Calculated properties

Sc₅NiN₄ (space group No. 194)
functional: DFT (r2SCAN)
shear modulus μ: 104 GPa
Young modulus: 259 GPa

Mg₂SiO₄ (space group No. 164)
functional: DFT (r2SCAN)
shear modulus μ: 74 GPa
Young modulus: 186 GPa
expt.: Mg2SiO4 (Pnma): Young's modulus = 198 GPa (296 K, from the bulk modulus and Poisson's ratio measured by Chung); Mg2SiO4 (α (olivine), Pnma): shear modulus = 81 GPa (300 K)

AgBS₂ (space group No. 161)
functional: r²SCAN+rVV10
shear modulus μ: 7 GPa
Young modulus: 18 GPa

Sn8Si4TeSe5S10 (space group P1)
functional: r²SCAN+rVV10
shear modulus μ: 11 GPa
Young modulus: 28 GPa

Ru₄BaO₈ (space group No. 87)
functional: DFT (r2SCAN)
shear modulus μ: 60 GPa
Young modulus: 159 GPa

Al₂B₂O (space group No. 166)
functional: DFT-PBEsol
shear modulus μ: 94 GPa
Young modulus: 239 GPa

Li3Sr2NbP4 (space group P-3m1)
functional: DFT (r2SCAN)
shear modulus μ: 33 GPa
Young modulus: 81 GPa

InNi₂La₂ (space group No. 127)
functional: DFT (r2SCAN)
shear modulus μ: 27 GPa
Young modulus: 71 GPa

Nb₂Ta₂TiN₆ (space group No. 12)
functional: DFT-PBEsol
shear modulus μ: 170 GPa
Young modulus: 427 GPa

K3CuIn4Se8 (space group P21)
functional: r²SCAN+rVV10
shear modulus μ: 15 GPa
Young modulus: 37 GPa

CaBa₂O₃ (space group No. 164)
functional: DFT (r2SCAN)
shear modulus μ: 42 GPa
Young modulus: 108 GPa

Zn2SiS2 (space group Imm2)
functional: DFT (r2SCAN)
shear modulus μ: 39 GPa
Young modulus: 100 GPa

Pt2Se3S (space group P-3m1)
functional: r²SCAN+rVV10
shear modulus μ: 31 GPa
Young modulus: 75 GPa

VLiS₂ (space group No. 194)
functional: r²SCAN+rVV10
shear modulus μ: 59 GPa
Young modulus: 137 GPa

Ti₄La₄CaO₁₅ (space group No. 165)
functional: DFT-PBEsol
shear modulus μ: 81 GPa
Young modulus: 210 GPa

Zn₂Pd₅ (space group No. 139)
functional: DFT (LDA)
shear modulus μ: 62 GPa
Young modulus: 170 GPa